DFT results

We ran r2SCAN on β-MoNi₄ (remark: doubtful: it includes the strain energy of another functional's geometry) and found that its formation energy is -0.04 eV per atom.
We ran PBEsol on NaAgBr2 (space group P4/mmm) and found that its formation energy is -1.02 eV per atom.
When Ir₂P (space group Fm3̄m) is calculated with PET-OMat-S (machine-learned potential), the formation energy is -0.41 eV per atom.
When Mn₂BiCl (space group P6̄m2) is calculated with r2SCAN (remark: doubtful: it includes the strain energy of another functional's geometry), the formation energy is -0.28 eV per atom.
We ran PBEsol on Ti2TaVSi4 (space group Pmmm) and found that its formation energy is -0.48 eV per atom.
When zinc-blende GaN (space group F-43m) is calculated with r2SCAN+D3(BJ), the formation energy is -0.65 eV per atom. When GaN (P63mc) is measured, the formation enthalpy is -160 kJ/mol (298 K, thermochemical tables).
When SrAl₂TiO₆ (space group R32) is calculated with PBEsol, the formation energy is -2.93 eV per atom.
We ran PBE+D3(BJ) on Ca₂GeO₄ (space group Pbam) (remark: doubtful: it includes the strain energy of another functional's geometry) and found that its formation energy is -2.57 eV per atom.
When HfTi5N6 (space group P-6m2) is calculated with MACE-MPA-0 (machine-learned potential), the formation energy is -1.72 eV per atom.
When CaAgAs (space group P6₃/mmc) is calculated with SevenNet-0 (machine-learned potential), the formation energy is -0.77 eV per atom.
When TiSiC₂ (space group P3m1) is calculated with SevenNet-l3i5 (machine-learned potential), the formation energy is -0.17 eV per atom.
When Sm₃Mn₂GeSi (space group Pbcm) is calculated with PBE, the formation energy is -0.38 eV per atom.